{"formula": "GaBNP", "sg": "P-6m2, No. 187", "case": "(0001)-plane biaxial strain: +2.4%", "xc": "RPBE+D3", "energy relative to the unstrained cell [meV/atom]": 28.80, "mean in-plane stress, positive in tension [GPa]": 11.89}
{"formula": "titanium(IV) oxide-II", "sg": "Pbcn, No. 60", "case": "[001] axis strained uniaxially by +1.6%", "xc": "GFN1-xTB (tight binding)", "volume [Å³/atom]": 9.2, "experimental value": "unstrained TiO2 (P42/mnm): volume 10.41 Å³/atom (diffraction)"}